{"compound": "wurtzite aluminum antimonide", "method": "PBEsol", "remark": "doubtful", "static dielectric constant": 13, "observed": "AlSb (F-43m): static permittivity = 11 (300 K)"}
{"compound": "W", "space_group": "Im-3m", "method": "GFN1-xTB (tight binding)", "volume [Å³ per atom]": 17, "observed": "volume = 15.85 Å³/atom (diffraction)"}
{"compound": "MoReS4", "space_group": "R3m, No. 160", "system": "at 3 GPa", "method": "r²SCAN+D3(BJ)", "change in volume [%]": -5.908}
{"compound": "calcite-type nickel carbonate", "system": "+2% uniaxial strain along [11-20], other dimensions held", "method": "r²SCAN", "remark": "doubtful", "mean electron effective mass [electron masses]": 5.09}
{"compound": "Mn2Ni3O8", "space_group": "C2/m, No. 12", "method": "r²SCAN", "net magnetic moment [μB per atom]": 0.8}
{"compound": "rock-salt SnS", "space_group": "Fm-3m", "system": "on the lattice of SnSe", "method": "vdW-DF-cx", "calculated band gap [eV]": 0.0, "observed": "unstrained SnS (orthorhombic layered, Pnma): band gap = 1.15 eV (80 K, optical absorption)"}
{"compound": "Cd2HgS3", "space_group": "I-4m2, No. 119", "system": "+2% biaxial strain in the (001) plane, other dimensions held", "method": "r²SCAN", "lowest optical phonon at the zone centre (negative if imaginary) [cm⁻¹]": 31.86}
{"compound": "Tl2Te5", "space_group": "I4/m, No. 87", "method": "PBEsol", "remark": "doubtful", "Poisson's ratio (Hill average)": 0.258, "transverse speed of sound in a polycrystal [km/s]": 1.214, "elastic Debye temperature [K]": 124.6}
{"compound": "TlIn", "space_group": "R-3m, No. 166", "method": "MS2", "density of states within about 0.2 eV of the Fermi level [states/eV per atom]": 0.436, "mean Fermi velocity [10⁵ m/s]": 12.67}
{"compound": "Zr3SSe5", "system": "sheet", "method": "HSE06", "calculated smallest direct gap [eV]": 1.429}
{"compound": "Fe3Co3Ga2C", "space_group": "P4mm", "method": "rSCAN", "density of states within about 0.2 eV of the Fermi level [states/eV per atom]": 0.539, "spin polarisation near the Fermi level [%]": -16.75, "largest spin moment on one atom [μB]": 2.806}
{"compound": "SmPtNiSi2", "space_group": "I4mm, No. 107", "method": "MACE-MPA-0 (machine-learned potential)", "bulk modulus [GPa]": 116}
{"compound": "Al4SbAs3", "space_group": "P-43m", "system": "+3% uniaxial strain along [001], other dimensions held", "method": "PBEsol+D3(BJ)", "hole mass (harmonic mean over directions) [m_e]": 0.191, "energy relative to the unstrained cell [meV/atom]": 6.711, "uniaxial stress, positive in tension [GPa]": 3.026}
{"compound": "AlCu", "space_group": "P-1, No. 2", "system": "-2% uniaxial strain along [001]", "method": "EAM (force field)", "volume [Å³ per atom]": 13, "observed": "unstrained AlCu (C2/m): volume = 14.03 Å³/atom (diffraction)"}
{"compound": "Hf3ZrO8", "space_group": "P-42m", "method": "AM05", "volume [Å³ per atom]": 11}
{"compound": "ordered Si0.5Ge0.5O2", "space_group": "Pnc2, No. 30", "method": "LAK", "remark": "doubtful: it includes the strain energy of another functional's geometry", "formation energy [eV per atom]": -2.3}
{"compound": "HfNi2Si2", "space_group": "I4/mmm", "system": "+2.4% biaxial strain in the (001) plane", "method": "PET-OMAD-S (machine-learned potential)", "energy relative to the unstrained cell [meV/atom]": 7.461, "mean in-plane stress, positive in tension [GPa]": 3.941}
{"compound": "ordered Ba0.5Sr0.5HfO3", "space_group": "P4/mmm, No. 123", "method": "PBEsol", "lattice constant a [Å]": 5.835, "lattice constant c [Å]": 4.124, "density [g/cm³]": 8.018, "mean distance to the nearest neighbour [Å]": 2.232}
{"compound": "wurtzite gallium antimonide", "space_group": "P63mc, No. 186", "method": "PET-OMat-S+D3(BJ) (machine-learned potential)", "volume [Å³ per atom]": 29}
{"compound": "ordered W0.5Mo0.5O3", "system": "2D form, +1.5% uniaxial strain along a shortest lattice vector", "method": "MACE-MPA-0 (machine-learned potential)", "energy relative to the unstrained cell [meV/atom]": 2.064, "uniaxial stress, positive in tension [N/m]": 2.449}
{"compound": "ordered MgS0.5Se0.25Te0.25", "space_group": "R3m, No. 160", "method": "PBE", "calculated band gap [eV]": 1.3}
{"compound": "Nb4AsP3", "space_group": "Cc", "system": "Cc order with 38% unlike pairs", "method": "PBE", "formation energy [eV per atom]": -0.9}
{"compound": "GeSc2SeTe3", "space_group": "Imm2, No. 44", "system": "-3.6% biaxial strain in the (001) plane", "method": "PBE", "lattice constant a [Å]": 5.603, "lattice constant b [Å]": 5.678, "lattice constant c [Å]": 11.82, "density [g/cm³]": 5.512, "mean distance to the nearest neighbour [Å]": 2.737, "shortest distance from Se to its first shell of neighbours [Å]": 2.533}
{"compound": "ordered Si0.5Ge0.5", "space_group": "Pmma, No. 51", "method": "PBE", "formation energy [eV per atom]": 0.0}